Simulation summary

According to r²SCAN+U, rubidium barium bismuth fluoride (RbBaBiF6) (space group Cm) has a calculated band gap of 5.71 eV. According to r²SCAN+U, at the ground state's structure, Ba2Si3O8 (space group P21/c) has an estimated depth of the Ce³⁺ 5d level below the conduction band edge of 1.01 eV. According to r²SCAN, Ag7Au11In2 (space group R-3m) has an E_f of -0.07 eV/atom. At the r²SCAN+rVV10 level, InGa3(BO3)4 (space group R32) shows a DOS effective mass of electrons m_de of 0.48 m₀, a hole density-of-states effective mass of 11.04 m₀, a minimum energy separation to the next conduction band for states near the CBM of 3.61 eV, a minimum directional electron effective mass of 0.45 m₀, an electron effective mass in the heaviest direction of 0.57 m₀ and an energy of the lowest opposite-spin conduction state above the conduction band minimum of 0.00 eV. At the r²SCAN+U level, K2BaNi2TeO9 (space group P63/mmc) shows a cell volume per atom of 14.2 Å³ per atom. According to a Pourbaix diagram (r²SCAN, with tabulated energies of ions and oxides), MgHfAs2 (space group R-3m) (pH: 7) has an aqueous decomposition free energy ΔG_pbx at 0 V and pH 7 of 1.82 eV/atom, a fraction of atoms, not counting oxygen and hydrogen, that pass into solution or the gas phase at pH 7 and a potential of 0 V of 25 % and a PBR based on oxygen-containing solid products (pH 7, 0 V) of 0.4. At the r²SCAN level, CoScCrO4 (space group Imma) shows a ρ_calc of 4.74 g/cc, an energy relative to competing phases of 49 meV atom⁻¹ and a cohesive energy per atom of 5.93 eV/atom. At the r²SCAN level, TlLa4AlTiTa4O20 (space group P-1) shows an E_f of -3.28 eV/atom. According to RPBE, intermetallic Mg5Ag(0001) (space group P-6m2) has a RPBE ΔE_ads(*Cl) of -1.56 eV, a DFT-RPBE OH adsorption energy of -1.28 eV and a difference in adsorption energy (Cl minus OH) calculated with the RPBE functional of -0.28 eV. At the HSE06 (on a learned potential's structures, which DFT didn't relax again where its forces were small, with any size correction from that potential's own relaxations, and in HSE06's lattice) level, Ba7Hf6Nb2O24 (space group R-3m) (ion: Cu, by: interstitial, directions: 1) shows a HSE06 diffusion barrier for interstitial copper along the most favourable path of 3.55 eV. According to r²SCAN, sodium yttrium ruthenium phosphide (Na2YRu4P4) (space group I4/mmm) has a net magnetic moment μ of 0.00 μB per atom. According to r²SCAN, intermetallic Ti3Al7 (space group C2/m) has a rigidity modulus of 84 GPa and an E-modulus of 203 GPa. According to r²SCAN, orthorhombic BaSiO3 has a ρ_calc of 4.41 g/cc, an energy relative to competing phases of 15 meV atom⁻¹ and a cohesive energy per atom of 6.27 eV/atom. Experiment gives it a density of 4.4 g/cm³ (given as specific gravity). According to r²SCAN+rVV10, CsAlTaSi2N5 (space group P3m1) has a ρ_calc of 3.74 g/cc, an energy relative to competing phases of 81 meV atom⁻¹, a cohesive energy per atom of 5.88 eV/atom and a total DOS at the Fermi energy of 0.21 per eV per atom. At the r²SCAN level, Ba4Pm2Cu5TaO14 (space group P4/mbm) (remark: 4f moments left out) shows a maximum local moment m_max of 0.50 μB, a spontaneous magnetization of 0.00 T, an absolute spin polarisation at the Fermi level of 0.00 % and an energetic preference for ferromagnetism over the lowest-lying alternative ordering of -64 meV per magnetic atom. At the r²SCAN level, a neutral oxygen-site vacancy in PbSi9O20 (space group I-4) (O-rich) shows a defect formation enthalpy ΔH_f of 2.43 eV. According to HSE, yttrium beryllium telluride (Y2BeTe4) (space group Pnma) has a calculated direct gap E_g^dir of 1.87 eV. According to HSE, barium aluminum tantalum oxide (Ba2AlTaO6) (space group P-3m1) has a cell volume per atom of 13.1 Å³ per atom. According to HSE, magnesium zinc oxide (MgZn2O3) (space group Cmc21) has a calculated direct gap E_g^dir of 3.46 eV. Experimentally, MgZn2O3 (alloy, P63mc) has a band gap of 3.99 eV (film, optical transmission). At the r²SCAN level, Cd3Sb2O6(100) (space group Pbam) shows a surface energy per unit area of 0.45 J m-2. According to r²SCAN+rVV10, Bi2Ge3Se6 (space group R3m) has a rigidity modulus of 19 GPa and an E-modulus of 47 GPa. At the r²SCANh level, calcium palladium tin oxide (Ca24PdSn3O32) (space group Pm-3m) shows a net magnetic moment μ of 0.00 μB per atom. According to r²SCAN, Na2Si3O7 (space group Aem2) has a ρ_calc of 2.39 g/cc and a cohesive energy per atom of 5.79 eV/atom. At the optB86b-vdW level, LiSbO2 (space group C2/c) shows an E_f of -1.68 eV/atom.